Relaxed structures from a DFT study of Au on Ca's site in CaF2 (Fm-3m)

They can include metastable forms and reference structures, such as a clean host or a free molecule. Learned potentials proposed many of the starting structures, and made any amorphous part.

A periodic cell (AuCa19F40, charge +1), relaxed in r2SCAN:
60
Lattice="-2.7192 5.4383 8.1575 8.1575 5.4383 2.7192 -8.1575 5.4383 -2.7192" pbc="T T T"
F -4.213 4.073 -1.338
F -6.658 7.001 -1.232
Ca -2.783 2.775 0.018
Ca 0.001 5.44 0
Ca -5.429 5.544 0.047
Ca -2.738 8.11 0.001
Au -0.003 10.873 0.001
F -4.085 4.107 1.34
F 1.09 9.819 1.28
F -1.377 3.934 1.41
F 4.041 4.1 1.362
F 1.339 4.207 1.381
F -1.346 6.688 1.35
F -6.805 6.828 1.429
F -4.071 6.805 1.43
F 1.405 6.947 1.355
F -4.131 9.515 1.357
F -1.508 9.339 1.466
Ca -2.712 5.42 2.748
Ca 2.749 5.456 2.723
Ca -0.057 8.136 2.733
Ca -2.753 10.786 2.738
Ca 0.078 2.785 2.788
Ca -5.435 8.16 2.75
F 7.06 6.516 3.978
F -1.366 6.792 4.043
F 1.363 9.529 3.973
F -4.1 12.187 4.044
F -1.38 12.241 3.961
F 1.383 4.13 4.114
F 1.39 6.824 4.05
F 4.191 6.805 4.077
F -6.907 9.512 4.082
F -4.107 9.492 4.108
F -1.35 9.525 4.116
F -1.338 4.077 4.199
F -4.08 6.787 4.187
F -9.774 9.8 4.183
Ca 0.036 5.529 5.42
Ca -2.66 8.181 5.424
Ca 2.718 8.156 5.409
Ca -5.466 10.861 5.436
Ca -0.006 10.897 5.411
Ca -2.795 13.533 5.373
F -1.21 6.977 6.694
F 1.354 9.512 6.729
F 4.088 9.488 6.729
F -1.341 12.381 6.749
F 1.413 6.802 6.801
F -4.123 9.37 6.804
F -1.372 9.627 6.809
F -4.057 12.11 6.777
F -6.759 12.217 6.797
F 1.368 12.21 6.819
F -3.807 6.5 6.88
Ca 2.712 10.772 8.112
Ca 0.065 13.541 8.141
Ca 0.022 8.209 8.157
F 3.94 9.316 9.389
F 1.496 12.243 9.497

A periodic cell (AuCa19F40, charge +1, atomic moments summing to 2 μB), relaxed in r2SCAN with forces of up to 0.21 eV/Å left:
60
Lattice="-2.7192 5.4383 8.1575 8.1575 5.4383 2.7192 -8.1575 5.4383 -2.7192" pbc="T T T"
F -4.133 4.072 -1.352
F -6.662 6.965 -1.212
Ca -2.739 2.747 0.011
Ca 0.002 5.439 0.002
Ca -5.412 5.492 0.036
Ca -2.729 8.118 -0.032
Au -0.005 10.875 0.007
F -1.281 9.583 1.185
F -4.074 4.089 1.35
F 1.295 9.713 1.289
F -1.362 4.053 1.386
F 4.041 4.09 1.375
F 1.351 4.175 1.364
F -6.805 6.81 1.42
F -4.065 6.804 1.395
F -1.35 6.824 1.392
F 1.382 6.891 1.362
F -4.021 9.511 1.368
Ca -2.706 5.43 2.739
Ca 2.75 5.461 2.719
Ca 0.011 8.148 2.729
Ca -5.428 8.15 2.738
Ca -2.739 10.877 2.725
Ca 0.047 2.771 2.762
F 6.977 6.736 4.005
F -1.381 9.504 4.008
F 1.353 9.521 4.028
F -1.378 12.235 4.012
F -1.338 4.081 4.148
F 1.412 4.105 4.098
F -4.07 6.797 4.131
F 1.374 6.8 4.071
F 4.145 6.808 4.083
F -6.863 9.508 4.078
F -4.093 9.519 4.088
F -4.127 12.211 4.059
F -1.337 6.813 4.151
F -9.696 9.585 4.155
Ca 0.024 5.438 5.429
Ca -2.727 8.171 5.427
Ca 2.712 8.167 5.421
Ca -5.467 10.86 5.441
Ca -0.01 10.884 5.42
Ca -2.766 13.547 5.394
F 4.087 9.508 6.738
F 1.302 6.804 6.79
F -4.098 9.424 6.798
F -1.368 9.49 6.768
F 1.347 9.511 6.764
F -4.066 12.14 6.796
F -6.758 12.228 6.786
F 1.357 12.229 6.808
F -1.356 12.266 6.772
F -4.009 6.603 6.868
F -1.438 6.731 6.974
Ca 2.695 10.823 8.12
Ca 0.015 8.199 8.193
Ca 0.02 13.567 8.152
F 3.942 9.35 9.368
F 1.419 12.245 9.509

A periodic cell (AuCa19F40, charge +3), relaxed in r2SCAN with forces of up to 0.40 eV/Å left:
60
Lattice="-2.7192 5.4383 8.1575 8.1575 5.4383 2.7192 -8.1575 5.4383 -2.7192" pbc="T T T"
F -6.971 6.65 -1.743
F -4.253 4.07 -1.314
F -4.252 6.813 -1.311
Ca -2.809 2.819 0.023
Ca 0.001 5.439 0.001
Au 0.003 10.871 0.005
Ca -5.37 5.452 0.134
Ca -2.81 8.042 0.112
F -6.794 6.844 1.229
F 0.971 9.671 1.195
F 1.414 6.859 1.332
F -4.16 9.481 1.334
F -1.364 3.908 1.422
F 1.425 4.007 1.365
F -4.063 4.092 1.438
F -1.371 6.628 1.364
F -4.098 6.76 1.511
F -1.532 9.291 1.502
Ca 2.783 5.437 2.697
Ca -0.077 8.06 2.747
Ca -5.466 8.189 2.747
Ca -2.813 10.733 2.75
Ca 0.03 2.868 2.841
Ca -2.712 5.411 2.827
F 6.94 6.377 3.92
F 1.356 9.502 3.909
F -1.381 12.24 3.881
F 1.441 6.822 4.032
F 1.378 4.154 4.103
F -1.37 6.782 4.068
F 4.218 6.788 4.06
F -6.935 9.53 4.1
F -4.158 9.496 4.126
F -1.346 9.535 4.091
F -4.095 12.162 4.056
F -9.659 9.94 4.237
F -1.337 4.076 4.278
F -4.072 6.814 4.251
Ca -0.003 10.905 5.332
Ca -2.747 13.449 5.318
Ca 0.097 5.584 5.41
Ca 2.746 8.127 5.414
Ca -2.639 8.259 5.41
Ca -5.501 10.881 5.462
F 1.38 9.557 6.647
F -1.188 7.025 6.659
F 1.345 12.224 6.722
F -1.353 12.407 6.735
F 1.442 6.836 6.826
F -4.13 9.457 6.826
F -1.346 9.687 6.795
F -4.141 12.309 6.793
F 4.077 9.472 6.93
F -3.686 6.647 6.965
Ca 0.094 8.274 8.045
Ca 2.652 10.864 8.024
Ca 0.09 13.499 8.136
F 1.534 9.504 9.469
F 1.537 12.246 9.473
F 4.249 9.67 9.902

A periodic cell (AuCa19F40, charge -1), relaxed in r2SCAN:
60
Lattice="-2.7192 5.4383 8.1575 8.1575 5.4383 2.7192 -8.1575 5.4383 -2.7192" pbc="T T T"
F -6.689 6.899 -1.247
Au 0 0.001 0.001
Ca -2.714 2.71 -0.007
Ca -5.44 5.44 -0.005
Ca 0 5.439 0.001
Ca -2.714 8.168 -0.007
F -4.083 4.075 1.341
F -1.365 4.098 1.337
F -4.083 6.803 1.342
F -1.365 6.779 1.336
F 1.337 4.099 1.367
F 4.037 4.087 1.372
F -6.799 6.792 1.406
F 1.337 6.78 1.367
F 4.039 6.791 1.372
F -4.124 9.524 1.357
F -1.473 9.416 1.47
F 1.467 9.419 1.471
Ca -0.007 2.709 2.716
Ca -2.718 5.439 2.693
Ca 2.693 5.439 2.72
Ca -5.437 8.159 2.72
Ca -0.008 8.168 2.716
Ca -2.713 10.877 2.717
F -1.37 4.087 4.038
F -4.075 6.792 4.035
F -1.371 6.792 4.037
F -9.404 9.418 3.971
F 1.341 4.075 4.085
F 1.341 6.803 4.085
F 4.034 6.793 4.076
F -6.752 9.524 4.082
F -4.059 9.514 4.074
F -1.347 9.525 4.122
F 1.358 9.524 4.124
F -4.058 12.241 4.074
F -1.346 12.23 4.122
F 6.686 6.899 4.187
Ca -0.004 5.44 5.442
Ca -2.71 8.149 5.444
Ca 2.72 8.158 5.439
Ca -5.411 10.877 5.44
Ca -2.71 13.607 5.442
Ca 0.001 10.877 5.465
F -4.184 6.897 6.688
F -1.243 6.902 6.688
F 1.408 6.792 6.802
F -6.756 9.525 6.788
F -4.055 9.536 6.792
F -1.352 9.539 6.823
F 1.366 9.514 6.818
F 4.082 9.524 6.753
F -6.755 12.23 6.787
F -4.054 12.217 6.792
F -1.352 12.218 6.823
F 1.365 12.241 6.817
Ca -0.003 8.148 8.166
Ca 2.723 10.877 8.164
Ca -0.003 13.607 8.166
F 3.971 9.417 9.405

A periodic cell (AuCa19F40, charge -3), relaxed in r2SCAN with forces of up to 0.10 eV/Å left:
60
Lattice="-2.7192 5.4383 8.1575 8.1575 5.4383 2.7192 -8.1575 5.4383 -2.7192" pbc="T T T"
Au -7.528 6.086 -2.049
F -5.696 7.88 -0.235
Ca -5.474 5.524 -0.057
Ca -2.78 8.183 -0.052
Ca -2.76 2.698 -0.041
F -1.437 4.169 1.239
F -4.158 4.047 1.296
F 1.195 4.147 1.293
F 1.289 6.706 1.322
F -1.397 6.809 1.272
F -4.024 6.731 1.363
F 3.999 6.785 1.359
F -1.492 9.42 1.423
F -4.122 9.526 1.357
F -6.879 6.669 1.516
F 1.692 9.137 1.701
Ca -2.733 5.378 2.649
Ca -5.459 8.103 2.603
Ca 0.069 2.638 2.696
Ca 2.624 5.351 2.678
Ca -0.044 8.16 2.683
Ca -2.707 10.859 2.691
F -1.434 6.733 3.935
F -1.378 4.032 3.985
F 3.902 6.726 4.026
F -4.11 6.761 4.007
F 1.267 6.77 4.033
F -9.424 9.422 3.96
F -6.748 9.448 4.039
F -4.071 9.461 4.011
F -4.042 12.231 4.031
F 1.279 4.092 4.124
F -1.397 9.478 4.114
F 1.284 9.482 4.189
F -1.351 12.167 4.189
F 6.359 7.162 4.424
Ca -0.034 5.419 5.435
Ca -2.741 8.103 5.426
Ca 2.675 8.119 5.396
Ca -5.39 10.832 5.359
Ca -2.71 13.612 5.43
Ca -0.039 10.803 5.514
F -1.036 7.114 6.415
F 1.461 6.703 6.738
F -4.206 6.877 6.682
F -6.702 9.531 6.727
F -4.061 9.513 6.722
F 4.061 9.501 6.713
F -6.647 12.168 6.671
F -4.051 12.2 6.721
F -1.405 9.565 6.837
F -1.363 12.233 6.822
F 1.357 12.195 6.837
F 1.349 9.439 6.855
Ca -2.779 10.893 8.107
Ca 2.736 10.859 8.165
Ca -0.012 13.604 8.15
Ca -0.061 8.108 8.268
F 3.962 9.385 9.375
F 1.333 9.594 9.474

A periodic cell (AuCa19F40, charge -2, atomic moments summing to 0.6 μB), relaxed in r2SCAN:
60
Lattice="-2.7192 5.4383 8.1575 8.1575 5.4383 2.7192 -8.1575 5.4383 -2.7192" pbc="T T T"
F -6.564 7.015 -1.112
Au 0 0.002 0
Ca -2.717 2.705 -0.017
Ca -5.437 5.439 0
Ca 0.001 5.439 0.001
Ca -2.717 8.173 -0.017
F -4.089 4.071 1.318
F -1.374 4.119 1.304
F -4.089 6.807 1.319
F -1.374 6.759 1.304
F 1.304 4.119 1.375
F 3.991 4.096 1.387
F 1.304 6.76 1.376
F 3.991 6.782 1.387
F -4.177 9.533 1.354
F -6.803 6.783 1.459
F -1.606 9.301 1.594
F 1.593 9.302 1.607
Ca -0.017 2.705 2.719
Ca -2.716 5.439 2.66
Ca 2.66 5.439 2.718
Ca -5.437 8.158 2.72
Ca -0.017 8.173 2.719
Ca -2.717 10.877 2.72
F -9.269 9.301 3.846
F -1.385 4.096 3.991
F -4.071 6.783 3.98
F -1.385 6.782 3.99
F 1.319 4.071 4.091
F 1.319 6.807 4.091
F 3.981 6.783 4.073
F -6.698 9.533 4.086
F -4.036 9.509 4.068
F -4.036 12.245 4.068
F -1.332 9.535 4.168
F 1.354 9.533 4.178
F -1.332 12.22 4.168
F 6.552 7.015 4.313
Ca 0 5.439 5.439
Ca -2.7 8.143 5.44
Ca 2.72 8.158 5.439
Ca -5.378 10.877 5.441
Ca -2.7 13.612 5.44
Ca -0.001 10.877 5.499
F -4.311 7.015 6.551
F -1.111 7.015 6.565
F 4.087 9.533 6.699
F 1.46 6.783 6.806
F -6.708 9.534 6.772
F 1.372 9.51 6.84
F -4.021 9.557 6.784
F -6.708 12.22 6.772
F -4.021 12.198 6.784
F 1.372 12.245 6.84
F -1.344 9.557 6.855
F -1.344 12.198 6.855
Ca 0 8.143 8.176
Ca 2.72 10.878 8.159
Ca 0 13.612 8.176
F 3.846 9.301 9.27

A periodic cell (AuCa19F40, atomic moments summing to 1 μB), relaxed in r2SCAN:
60
Lattice="-2.7192 5.4383 8.1575 8.1575 5.4383 2.7192 -8.1575 5.4383 -2.7192" pbc="T T T"
F -4.124 4.07 -1.351
F -6.652 6.967 -1.229
Au 0.001 0.002 0.001
Ca -2.714 2.703 0.001
Ca 0.001 5.439 0.001
Ca -5.432 5.476 0.014
Ca -2.735 8.13 -0.001
F -4.067 4.076 1.331
F -1.353 6.723 1.341
F 1.247 9.652 1.326
F -1.366 3.999 1.376
F 4.035 4.097 1.368
F 1.338 4.164 1.376
F -6.799 6.803 1.418
F -4.085 6.796 1.39
F 1.378 6.879 1.359
F -4.132 9.521 1.358
F -1.504 9.358 1.48
Ca 0.031 2.736 2.747
Ca -2.714 5.423 2.717
Ca 2.725 5.456 2.721
Ca -5.442 8.161 2.741
Ca -0.023 8.157 2.724
Ca -2.726 10.837 2.73
F 6.916 6.668 4.043
F -1.368 6.795 4.031
F 1.367 9.522 4.045
F -1.366 12.235 4.04
F -1.352 4.081 4.119
F 1.36 4.093 4.092
F -4.084 6.794 4.114
F 1.37 6.807 4.072
F 4.132 6.799 4.082
F -6.849 9.518 4.077
F -4.087 9.509 4.087
F -1.35 9.521 4.128
F -9.633 9.648 4.116
F -4.077 12.224 4.067
Ca 0.009 5.479 5.429
Ca -2.694 8.16 5.435
Ca 2.725 8.156 5.418
Ca -5.441 10.861 5.438
Ca -0.004 10.894 5.442
Ca -2.748 13.581 5.412
F -1.213 6.959 6.679
F 4.082 9.514 6.74
F -3.964 6.665 6.833
F 1.415 6.795 6.8
F -4.095 9.437 6.8
F 1.368 9.52 6.769
F -1.364 9.593 6.818
F -6.752 12.219 6.791
F -4.055 12.153 6.783
F 1.35 12.241 6.828
F -1.352 12.316 6.783
Ca 2.714 10.841 8.144
Ca 0.018 8.187 8.16
Ca -0.003 13.613 8.158
F 3.935 9.35 9.388
F 1.406 12.247 9.509

A periodic cell (AuCa19F40, charge +2, atomic moments summing to 1 μB), relaxed in r2SCAN:
60
Lattice="-2.7192 5.4383 8.1575 8.1575 5.4383 2.7192 -8.1575 5.4383 -2.7192" pbc="T T T"
F -4.225 4.075 -1.343
F -6.659 7.002 -1.225
Ca -2.806 2.818 0.021
Ca -2.737 8.089 -0.045
Ca -5.409 5.559 0.063
F -1.303 9.535 1.197
F 1.175 9.881 1.236
F -1.366 3.984 1.411
F -4.09 4.126 1.358
F 4.054 4.094 1.367
F 1.357 4.22 1.369
F -6.806 6.832 1.425
F -4.045 6.812 1.431
F -1.337 6.787 1.387
F 1.412 6.954 1.354
F -4.014 9.5 1.36
Ca 2.786 5.462 2.72
Ca -5.419 8.147 2.747
Ca -0.009 8.113 2.747
Ca -2.783 10.839 2.747
Ca 0.097 2.811 2.793
Ca -2.699 5.425 2.764
F 7.131 6.602 3.942
F -1.387 12.242 3.933
F -1.377 9.506 3.999
F 1.352 9.529 3.953
F -4.153 12.185 4.042
F 1.443 4.13 4.109
F 1.403 6.81 4.051
F 4.205 6.818 4.076
F -6.914 9.497 4.076
F -4.111 9.505 4.101
F -1.323 4.073 4.219
F -4.062 6.784 4.199
F -1.331 6.807 4.151
F -9.841 9.714 4.209
Ca 0.073 5.476 5.404
Ca -2.698 8.201 5.403
Ca 2.71 8.167 5.405
Au -10.874 10.874 5.437
Ca -5.495 10.854 5.431
Ca -0.01 10.888 5.387
Ca -2.808 13.504 5.358
F 1.335 9.501 6.72
F 4.096 9.483 6.726
F -1.344 12.331 6.74
F 1.304 6.814 6.79
F -4.122 9.359 6.798
F -1.373 9.527 6.764
F -4.067 12.093 6.782
F -6.764 12.22 6.784
F 1.38 12.188 6.794
F -3.885 6.433 6.914
F -1.41 6.777 6.956
Ca 2.698 10.753 8.088
Ca 0.095 13.496 8.132
Ca 0.028 8.225 8.195
Ca -2.714 10.877 8.154
F 3.949 9.312 9.376
F 1.517 12.24 9.495

A periodic cell (AuCa19F40, charge +2, atomic moments summing to 2.9 μB), relaxed in r2SCAN with forces of up to 0.11 eV/Å left:
60
Lattice="-2.7192 5.4383 8.1575 8.1575 5.4383 2.7192 -8.1575 5.4383 -2.7192" pbc="T T T"
F -6.884 6.716 -1.453
F -4.148 4.069 -1.336
F -4.148 6.806 -1.335
Ca -2.751 2.773 0.013
Ca -2.752 8.101 0.012
Ca -5.403 5.436 0.06
F -6.793 6.811 1.297
F -1.258 9.605 1.26
F 1.271 9.607 1.261
F -4.065 4.09 1.398
F -1.351 4.055 1.395
F 1.399 4.055 1.351
F -4.066 6.784 1.398
F -1.352 6.822 1.395
F 1.4 6.822 1.355
F -4.012 9.502 1.357
Ca 2.781 5.435 2.709
Ca -5.433 8.157 2.714
Ca -2.775 10.876 2.744
Ca 0.021 2.776 2.757
Ca -2.707 5.438 2.774
Ca 0.02 8.102 2.756
F 6.9 6.712 3.981
F -1.382 9.508 4
F 1.365 9.501 4.016
F -1.382 12.246 4
F 1.405 4.092 4.07
F -4.075 6.814 4.135
F 1.406 6.784 4.068
F 4.143 6.812 4.076
F -6.852 9.502 4.075
F -4.116 9.53 4.084
F -4.115 12.222 4.082
F -1.328 4.068 4.152
F -1.328 6.807 4.152
F -9.609 9.603 4.169
Ca 0.065 5.438 5.407
Ca -2.73 8.212 5.395
Ca 2.724 8.157 5.437
Ca -5.49 10.879 5.442
Ca -0.003 10.876 5.378
Ca -2.731 13.538 5.395
F 1.303 6.812 6.794
F -4.11 9.491 6.797
F -1.359 9.492 6.757
F 1.357 9.531 6.753
F 1.356 12.224 6.753
F -4.11 12.258 6.8
F -1.359 12.259 6.757
F -3.981 6.708 6.889
F -1.452 6.708 6.892
F 4.084 9.502 6.854
Ca 0.044 8.214 8.137
Ca 2.695 10.877 8.092
Ca 0.041 13.54 8.139
Au -2.716 5.436 8.153
Ca -2.715 10.877 8.154
F 1.438 9.508 9.486
F 1.438 12.245 9.487
F 4.175 9.599 9.604

A periodic cell (AuCa19F40, charge -4, atomic moments summing to 0.3 μB), relaxed in r2SCAN with forces of up to 0.11 eV/Å left:
60
Lattice="-2.7192 5.4383 8.1575 8.1575 5.4383 2.7192 -8.1575 5.4383 -2.7192" pbc="T T T"
F -5.711 7.906 -0.223
Ca -5.553 5.552 -0.103
Ca -2.815 2.7 0.013
Ca -0.091 5.46 0.014
Ca -2.797 8.164 -0.014
F -4.211 4.027 1.336
F -1.496 4.152 1.251
F -1.426 6.801 1.312
F 1.152 4.167 1.364
F -4.069 6.712 1.376
F 1.259 6.728 1.357
F 3.931 6.762 1.425
F -1.52 9.395 1.45
F -4.147 9.511 1.389
F -6.891 6.67 1.561
F 1.538 9.24 1.574
Ca 0.082 2.589 2.7
Ca 2.591 5.308 2.732
Ca -2.786 5.355 2.671
Ca -5.481 8.102 2.668
Ca -2.712 10.847 2.714
Ca -0.067 8.169 2.752
F -1.422 3.99 3.939
F -1.473 6.68 3.942
F -9.295 9.244 3.852
F -4.118 6.738 4.026
F 1.307 6.732 4.005
F 3.917 6.716 4.083
F -6.716 9.423 4.135
F -4.063 9.437 4.054
F -1.446 9.511 4.116
F 1.318 9.517 4.127
F -4.044 12.203 4.059
F 1.232 4.086 4.213
F -1.359 12.154 4.189
F 6.467 7.045 4.327
Ca 2.587 8.097 5.413
Ca -5.363 10.779 5.423
Ca -2.711 13.588 5.428
Ca -0.099 5.538 5.531
Ca -0.057 10.735 5.514
Ca -2.603 8.029 5.57
F -0.272 7.857 5.763
F -4.366 6.981 6.653
F 4.047 9.455 6.738
F -6.645 12.165 6.7
F 1.523 6.639 6.828
F -6.751 9.524 6.792
F -4.042 9.518 6.777
F -4.055 12.199 6.765
F -1.384 12.164 6.845
F 1.426 9.518 6.872
F 1.338 12.177 6.877
F -1.425 9.596 6.959
Au -1.916 6.215 8.223
Ca 0.037 8.17 8.201
Ca 2.761 10.862 8.191
Ca -0.025 13.565 8.181
F 3.954 9.356 9.401
F 1.345 9.6 9.508

A periodic cell (AuCa19F40, atomic moments summing to 1 μB), relaxed in r2SCAN with forces of up to 0.14 eV/Å left:
60
Lattice="-2.7192 5.4383 8.1575 8.1575 5.4383 2.7192 -8.1575 5.4383 -2.7192" pbc="T T T"
F -4.133 4.062 -1.332
F -4.038 6.777 -1.345
F -6.709 6.908 -1.26
Ca -2.725 2.707 0.048
Ca 0.013 5.423 0.013
Ca -5.428 5.468 0.018
Ca -2.716 8.134 0.01
Au 0.012 10.862 0.016
F 1.263 9.65 1.239
F -4.073 4.076 1.371
F -1.358 4.096 1.357
F 1.359 4.133 1.375
F 4.059 4.07 1.372
F -6.784 6.786 1.412
F -4.066 6.786 1.4
F -1.34 6.791 1.367
F 1.399 6.874 1.379
F -4.082 9.508 1.369
F -1.406 9.494 1.389
Ca 0.012 2.726 2.744
Ca -2.704 5.426 2.74
Ca 2.728 5.437 2.731
Ca -0.016 8.15 2.726
Ca -5.413 8.15 2.746
Ca -2.721 10.868 2.741
F -9.433 9.422 3.994
F 1.376 9.504 4.021
F -1.356 4.072 4.065
F 1.379 4.07 4.101
F -1.352 6.786 4.081
F 1.347 6.791 4.082
F 4.054 6.79 4.087
F -6.752 9.495 4.098
F -4.041 9.492 4.104
F -1.343 9.494 4.102
F -4.074 12.22 4.085
F -1.336 12.208 4.122
F -4.071 6.78 4.163
F 6.732 6.867 4.194
Ca 0.023 5.416 5.446
Ca 2.714 8.136 5.443
Ca 0.012 10.852 5.449
Ca -2.704 13.555 5.441
Ca -2.677 8.132 5.462
Ca -5.423 10.846 5.452
F -1.29 6.79 6.794
F 1.387 6.775 6.816
F -4.095 9.407 6.805
F -1.357 9.497 6.819
F 1.37 9.496 6.79
F 4.09 9.498 6.775
F -4.055 12.149 6.811
F -1.336 12.19 6.827
F 1.38 12.205 6.816
F -3.96 6.622 6.947
Ca 0.031 13.577 8.134
Ca 0.014 8.146 8.173
Ca 2.732 10.814 8.168
F 4.011 9.368 9.445
F 1.436 12.224 9.515

A periodic cell (AuCa19F40, charge -2, atomic moments summing to 0.6 μB), relaxed in r2SCAN with forces of up to 0.16 eV/Å left:
60
Lattice="-2.7192 5.4383 8.1575 8.1575 5.4383 2.7192 -8.1575 5.4383 -2.7192" pbc="T T T"
Au -7.753 5.877 -2.306
F -6.088 7.487 -0.637
Ca -2.737 2.707 -0.029
Ca -5.428 5.45 0.004
Ca -2.717 8.184 -0.032
F -4.105 4.061 1.328
F -1.392 4.117 1.305
F 1.259 4.193 1.321
F -4.069 6.788 1.344
F -1.384 6.788 1.305
F -4.14 9.517 1.346
F 4.032 4.102 1.359
F 1.31 6.788 1.35
F 4.016 6.781 1.384
F -6.848 6.713 1.531
F -1.487 9.419 1.465
F 1.552 9.317 1.563
Ca 0.002 2.701 2.715
Ca -2.724 5.423 2.667
Ca 2.654 5.416 2.7
Ca -5.453 8.126 2.69
Ca -0.028 8.166 2.708
Ca -2.728 10.86 2.717
F -1.373 4.079 4.014
F -4.084 6.769 4.021
F -1.399 6.773 3.983
F -9.397 9.419 3.964
F -4.06 9.478 4.045
F 1.322 4.059 4.088
F 1.308 6.787 4.068
F 3.97 6.768 4.062
F -6.743 9.506 4.06
F -1.363 9.511 4.128
F -4.053 12.238 4.054
F -1.352 12.212 4.149
F 1.336 9.499 4.152
F 6.524 7.001 4.286
Ca -0.003 5.419 5.425
Ca -2.728 8.133 5.431
Ca 2.705 8.141 5.428
Ca -5.38 10.855 5.4
Ca -2.706 13.623 5.446
Ca -0.024 10.842 5.503
F -1.147 6.986 6.543
F -4.2 6.903 6.678
F 4.08 9.515 6.735
F -6.628 12.185 6.724
F 1.426 6.765 6.782
F -6.735 9.521 6.759
F -4.055 9.532 6.767
F -1.375 9.534 6.833
F 1.366 9.489 6.836
F -4.018 12.222 6.754
F -1.342 12.221 6.827
F 1.371 12.227 6.864
Ca -2.747 10.897 8.131
Ca 0 8.138 8.186
Ca 2.737 10.867 8.18
Ca -0.002 13.605 8.159
F 3.979 9.418 9.402

A periodic cell (AuCa19F40, atomic moments summing to 1 μB), relaxed in r2SCAN with forces of up to 0.12 eV/Å left:
60
Lattice="-2.7192 5.4383 8.1575 8.1575 5.4383 2.7192 -8.1575 5.4383 -2.7192" pbc="T T T"
F -6.684 6.897 -1.267
Au 0.003 0.002 0.002
Ca -2.711 2.709 -0.024
Ca -5.428 5.449 0.014
Ca 0.002 5.439 0.002
Ca -2.73 8.136 -0.004
F -4.068 4.072 1.335
F -1.361 6.732 1.35
F -1.364 3.989 1.387
F 1.343 4.12 1.372
F 4.046 4.089 1.372
F -6.801 6.802 1.4
F -4.082 6.795 1.371
F 1.355 6.813 1.354
F 4.072 6.805 1.366
F -1.442 9.395 1.434
F -4.111 9.515 1.365
F 1.37 9.52 1.415
Ca 0.037 2.726 2.744
Ca -2.714 5.421 2.717
Ca 2.727 5.446 2.72
Ca -5.451 8.153 2.733
Ca -0.005 8.153 2.726
Ca -2.724 10.834 2.724
F 6.938 6.65 3.977
F -1.373 12.238 4.012
F -1.345 4.078 4.146
F 1.36 4.096 4.087
F -4.073 6.793 4.066
F -1.358 6.793 4.051
F 1.384 6.805 4.077
F 4.152 6.795 4.085
F -6.87 9.522 4.074
F -4.101 9.511 4.083
F -1.361 9.523 4.106
F 1.358 9.522 4.093
F -4.079 12.222 4.07
F -9.656 9.665 4.181
Ca 0.005 5.486 5.435
Ca -2.71 8.164 5.434
Ca 2.734 8.163 5.425
Ca -5.441 10.873 5.437
Ca -0.003 10.895 5.441
Ca -2.756 13.587 5.413
F -4.086 6.797 6.745
F -1.275 6.921 6.725
F 1.393 6.802 6.795
F -6.787 9.514 6.794
F -4.073 9.503 6.806
F 1.366 9.519 6.787
F 4.084 9.515 6.758
F -1.357 9.586 6.809
F -6.764 12.225 6.788
F -4.061 12.197 6.79
F 1.351 12.245 6.823
F -1.355 12.328 6.771
Ca 2.708 10.868 8.146
Ca 0.011 8.182 8.162
Ca -0.007 13.604 8.184
F 3.97 9.419 9.427
